Cd4Se5Sn in I4/mmm, #139 (-1% uniaxial strain along [110]) was studied in HISS, where its computed E_gap equals 0.00 eV.
IMgO6Tl in P312, #149 (at 4 GPa) was studied in HSE, where its length of lattice vector a equals 5.129 Å, its length of lattice vector c equals 4.622 Å, its mass density equals 7.122 g/cc, its average nearest-neighbour interatomic distance equals 1.925 Å, its distance from oxygen to the closest atom in its first coordination shell equals 1.864 Å and its longest center-to-vertex distance in the O coordination polyhedron equals 2.025 Å.
Nb5Ta2 in R-3m was studied in PET-OMAD-S (machine-learned potential) (remark: without LO-TO splitting), where its highest-frequency Γ mode without LO–TO splitting equals 194 cm-1.
As2LaNiPd in F222, #22 was studied in optB88-vdW (remark: doubtful: it includes the strain energy of another functional's geometry), where its ΔE_mix vs. I4/mmm LaNi2As2 and I4/mmm LaPd2As2 equals 43.27 meV/atom.
Within SevenNet-0+D3(BJ) (machine-learned potential), Al3Ga3InP4Sb3 in Cm, #8 (-1.5% biaxial strain in the (001) plane) is found to have a volume of 23.6 A^3/atom.
Ba2CdGa2O6 in C2/m, #12 was studied in r2SCAN+D3(BJ)-ATM (remark: without LO-TO splitting), where its highest-frequency Γ mode without LO–TO splitting equals 748 cm-1.
BrClILa in Pm, #6 (+3.38% shear strain between [100] and [010]) was studied in HSE, where its computed direct gap E_g,dir equals 3.911 eV, its strain energy E_s equals 2.305 meV/atom and its τ equals 0.674 GPa.
Within GGA-PBEsol, Ta3Ti in Cmcm, #63 is found to have a DOS within ~0.2 eV of E_F of 1.612 states/eV per atom.
fluorine in P63/m, #176 (at 4 GPa) was studied in GW (G0W0 from PBEsol), where its computed direct gap E_g,dir equals 9.804 eV.
Within HSE, RuTaW4 in Cmm2, #35 is found to have a computed E_gap of 0.00 eV.
Ca2CdZnSe2S2 in C2 was studied in r2SCAN+D3(BJ)-ATM, where its computed direct gap E_g,dir equals 2.372 eV.
Mg4S3Se2Sn in Imm2, #44 was studied in GGA-PBEsol, where its mass density equals 3.908 g/cc, its average nearest-neighbour interatomic distance equals 2.652 Å, its length of lattice vector a equals 3.804 Å, its unit cell dimension b equals 5.468 Å, its length of lattice vector c equals 19.21 Å and its average nearest-neighbor distance at the 6-coordinate Mg site equals 2.691 Å.
Tl2PdF3Br in Amm2 was studied in HSE, where its ΔE_f equals -1.45 eV atom⁻¹.
Within GGA-PBEsol, NNbSiW in Pmm2, #25 is found to have a minimum optical phonon frequency ω_min at the Γ point (imaginary modes negative) of 106.0 cm-1, a λ of 0.579 and an electron MFP at 300 K of 6.131 nm.
Within rVV10, HfPt3S8 in P-3m1, #164 (remark: without LO-TO splitting) is found to have a highest-frequency Γ mode without LO–TO splitting of 322 cm-1.
CoRh2Zn in P4/mmm, #123 was studied in MACE-MPA-0 (machine-learned potential), where its ΔE_f equals -0.08 eV atom⁻¹.
Ba2CoNZn in P4/mmm, #123 was studied in HSE, where its DOS within ~0.2 eV of E_F equals 0.498 states/eV per atom, its Hill shear modulus equals 27.88 GPa, its Hill-averaged Young's modulus equals 71.55 GPa, its elastic stiffness c11 equals 91.60 GPa, its elastic stiffness c12 equals 21.25 GPa and its elastic stiffness c13 equals 18.39 GPa.
Within PET-MAD-S 1.6 (machine-learned potential), AgIn2 in R-3m (remark: doubtful: it relaxed to a cell whose proportions differ from the given one's by over 8%) is found to have a minimum optical phonon frequency ω_min at the Γ point (imaginary modes negative) of 49.42 cm-1.
FeSi-type ruthenium monosilicide in P213, #198 (-3% biaxial strain in the (111) plane, other dimensions held) was studied in GGA-PBEsol, where its minimum optical phonon frequency ω_min at the Γ point (imaginary modes negative) equals 175.3 cm-1.
Experiment gives AgCN (R3m) a highest zone-centre phonon of 2164 cm⁻¹ (powder, infrared spectroscopy). Within optB88-vdW, silver cyanide in P6mm, #183 (remark: without LO-TO splitting) is found to have a highest-frequency Γ mode without LO–TO splitting of 2198 cm-1.
VW in Fd-3m, #227 (+1.5% biaxial strain in the (111) plane) was studied in PET-OMat-S (machine-learned potential), where its strain energy E_s equals 5.119 meV/atom and its average in-plane normal stress (+ tensile, − compressive) equals 3.797 GPa.
Ca2PtSe in R-3m, #166 was studied in PET-MAD-S 1.6+D3(BJ) (machine-learned potential) (remark: without LO-TO splitting), where its highest-frequency Γ mode without LO–TO splitting equals 253 cm-1.
Within SCAN+rVV10, Mg4ZnTe5 in I-4m2 is found to have an orientationally averaged effective hole mass (harmonic average) of 0.437 mₑ.
Mg5Se3Te3Zn in R3, #146 was studied in GGA-PBEsol, where its direction-averaged optical dielectric constant equals 5.664, its long-wavelength refractive index n_∞ averaged over polarisation directions equals 2.380 and its birefringence (n_e − n_o) equals 0.019.